Crystal & Symmetry & Case & Functional & Remark & Result & experiment \\
\hline
tantalum molybdenum nitride (TaMoN2) & R-3m & - & DFT-PBE & - & calculated density 12.03 g/cm³; mean nearest-neighbour (NN) spacing 2.183 Å; lattice constant a 3.148 Å; lattice parameter c 14.71 Å; average nearest-neighbor distance at the 6-coordinate Ta site 2.173 Å & - \\
ordered Sn0.6Ge0.3Si0.1 & R3m & +0.8% biaxial strain in the (0001) plane & DFT-PBE & - & lattice constant a 4.469 Å; lattice parameter c 54.51 Å; calculated density 5.064 g/cm³; mean nearest-neighbour (NN) spacing 2.691 Å; minimum distance from Sn to its nearest neighbors 2.624 Å; first-shell Sn bond distance (max.) 2.874 Å & - \\
rhombohedral BiFeO3 & - & at 2.5 GPa & DFT-PBEsol & - & frequency of the lowest Γ-point optical mode (negative values denote imaginary frequencies) 94.81 1/cm & - \\
Cd5S3Te2 & I-4m2 & - & PBEsol+D3(BJ) & - & hole effective mass m_h* harmonically averaged over directions 0.218 m_0 & - \\
scandium indium yttrium nitride (Sc4InYN6) & Cm & - & DFT-PBEsol & - & electron effective mass m* 0.29 m_0 & - \\
BaMnPAs & I4/mmm & at 0.5 GPa & MACE-MPA-0 (machine-learned potential) & - & volume per atom 21.7 Å^3/atom & - \\
In3GaSe6 & R3 & - & PBE+D3(BJ) & - & E_form -0.45 eV/atom & - \\
lanthanum titanium oxide (La2Ti2O7) & Cmc21 & -1% biaxial strain in the (010) plane & DFT-PBEsol & - & frequency of the lowest Γ-point optical mode (negative values denote imaginary frequencies) 44.57 1/cm & - \\
α-WO3 & P4/ncc & - & DFT-r2SCAN & - & lattice constant a 5.244 Å; calculated density 7.082 g/cm³ & a = 5.288, c = 7.863 Å (diffraction); WO3 (P21/c): density 7.16 g/cm³ \\
GeSi2C2 & R3m & - & PET-OMAD-S (machine-learned potential) & - & E_form 0.21 eV/atom & - \\
MnPtNi2 & Cmmm & - & PET-OMat-S (machine-learned potential) & not the ground state & frequency of the lowest Γ-point optical mode (negative values denote imaginary frequencies) 95.18 1/cm & - \\
SrPbTi2O6 & P4mm & - & DFT-r2SCAN & - & calculated smallest valence-to-conduction band gap at the same k-point 2.450 eV & - \\
Ba2PbP2 & P-4m2 & - & DFT-PBE & - & calculated density 5.312 g/cm³; mean nearest-neighbour (NN) spacing 3.152 Å; lattice constant a 4.634 Å; lattice parameter c 7.915 Å; average nearest-neighbor distance at the 5-coordinate Ba site 3.326 Å & - \\
hafnium platinum selenide (HfPtSe4) & P2/m & -2% biaxial strain in the (100) plane & PET-OMAD-S+D3(BJ) (machine-learned potential) & - & volume per atom 20.3 Å^3/atom & - \\
ordered Hg0.5Zn0.5O & R3m & - & DFT (LDA) & - & calculated band gap 0.00 eV & - \\
InGaSe2 & I222 & +0.5% uniaxial strain along [010] & DFT-PBEsol & - & strain-induced change in total energy 0.049 meV/atom; σ_uniaxial (tensile > 0) 0.202 GPa & - \\